DFT results

Hf1 O8 Ti1 W2 (Cmmm) by r2SCAN => N(E) within ~0.4 eV of E_F 0.392 states/eV per atom
O6 V2 Zn1 (C2), neutral Zn antisite on the vanadium site (Zn_V), supercell size: 36 atoms, reference: pure elements by PBE => ΔE_f 9.44 eV
S5 Se2 Sn4 Te1 (Cm) by PBE => a 13.10 Å, unit cell dimension b 7.677 Å, lattice parameter c 7.645 Å
Bi2 Se2 Te1, neutral Se antisite on the Te site (Se_Te) in a sheet, supercell of 35 atoms by HSE06 => conduction band minimum below the vacuum level 4.90 eV
Al1 Ga2 P3(11-20) surface (P3m1), 3.8 Å thin film by MS2 => theoretical band gap 2.27 eV
Al3 Ni1 Pd1(11-20) surface (P3m1), 4.1 Å thin film by LDA => N(E) within ~0.2 eV of E_F 0.538 states/eV per atom
Co1 Cu1 La1 Si2 (I-4m2), substitutional Mn on the Co site (Mn_Co), 1-in-5 replacement by PBEsol => substitution energy E_sub 0.54 eV
InGa2Al2Sb5 (R3m), (11-20) surface, 4.4 Å film by LDA => ionization potential 5.10 eV
Mo2N (R-3m), (11-20) surface, 7.3 Å film by PBE => N(E) within ~0.2 eV of E_F 0.878 states/eV per atom
F2 H1 Na3(100) surface (C2/m), 15.1 Å thin film by PET-OMat-S (machine-learned potential) => surface formation energy 0.54 J/m^2
Al2 Lu1 O6 Y1 (R32) by PBE => E_f -3.31 eV atom⁻¹
Al1 Ga2 In1 S6 (R3) by PET-MAD-S 1.6 (machine-learned potential) => E_f -0.81 eV atom⁻¹
rutile TiO2 (P42/mnm), (001) surface, 4.5 Å film by WC => ionization potential 5.35 eV; vs experiment: ionisation energy 7.36 eV (single crystal, (001) face, photoelectron spectroscopy)
Mn1 Si4 V1(100) surface (C2/m), 7.5 Å thin film by PBEsol (remark: doubtful) => N(E) within ~0.2 eV of E_F 0.863 states/eV per atom
As1 In3 Sb2 (Cm), substitutional Te on the Sb site (Te_Sb), +2.25% biaxial strain in the (001) plane, 1/10 doping by SevenNet-0 (machine-learned potential) => substitution energy E_sub -0.43 eV
N8 Si3 Zr3 (R3) by r2SCAN => directionally averaged hole effective mass (harmonic mean) 1.537 m₀
Hg1 Mg2 Se1 Te2(100) surface (Imm2), 6.7 Å thin film by PBEsol => avg. NN distance r_NN 2.669 Å, height difference between the highest and lowest nuclei in the film 4.887 Å, shortest interatomic distance 2.542 Å
HfSnSe4 (C2/m), sheet, 2 layers by optB86b-vdW => N(E) within ~0.2 eV of E_F 0.221 states/eV per atom
CoPt2NiSi2 (R3m) by MACE-MPA-0 (machine-learned potential) => softest optical mode frequency at q = 0 (negative if unstable) 88.91 cm-1
S6 Ta2 W1 (Cm) by PBEsol => N(E) within ~0.2 eV of E_F 0.525 states/eV per atom
lautite (CuAsS), (100) face, 16.9 Å thin film by BLYP (remark: doubtful: the gap is so narrow that the bands may be crossed or inverted) => theoretical lowest direct bandgap 0.203 eV
cubic SrTiO₃ by PBEsol => compression modulus 186 GPa; vs experiment: bulk modulus 174.1 GPa (perovskite, cubic, 298 K, adiabatic, from single-crystal elastic constants, ultrasonic pulse)
Al3 Ga1 In1 N6 Sc1 (Cm) by PBEsol => mean interatomic distance between aluminum and its 4 nearest neighbouring atoms 1.913 Å, mean interatomic distance between scandium and its 4 nearest neighbouring atoms 2.081 Å
S5 Te3 V1 Zr1 (P1) by TPSS => N(E) within ~0.4 eV of E_F 0.351 states/eV per atom
Mg1 Te1 (P6₃mc) by PBEsol => E_f -0.82 eV atom⁻¹; vs experiment: Mg1 Te1 (phase not stated): formation enthalpy -209.3 kJ/mol (298.15 K)
Al4 Ga1 P5(11-20) surface (R3m), 5.8 Å thin film by PBEsol+D3 => ionization potential 5.40 eV
Si1 Zr2(101) surface (I4/mcm), 10.3 Å thin film by PBE (remark: doubtful: it includes the strain energy of another functional's geometry) => surface formation energy 1.97 J/m^2
O2 Ru1 (P4₂/mnm), substitutional F on the O site (F_O), x_F = 12.5% by PBEsol => a 4.500 Å, lattice parameter c 3.108 Å, average of the 3 shortest interatomic distances from the doping site 2.094 Å, change in average atomic volume 1.937 %
Mo1 Se1 Te3 W1 (Pm) by rev-vdW-DF2 => a 6.014 Å, unit cell dimension b 3.476 Å, lattice parameter c 13.96 Å, theoretical density 8.443 g/cm³, avg. NN distance r_NN 2.641 Å, lattice angle β of the conventional cell 90.79 deg
Hf1 Mo1 O5 (Pm) by HSE06 => theoretical band gap 1.68 eV
Ni2 Sb1 Te2(11-20) surface (P6₃/mmc), 3.9 Å thin film by PBEsol => N(E) within ~0.4 eV of E_F 0.599 states/eV per atom
CuPt-ordered InGaAs2 (R3m) by vdW-DF-C09 => theoretical gap between the highest occupied and lowest unoccupied levels 0.000 eV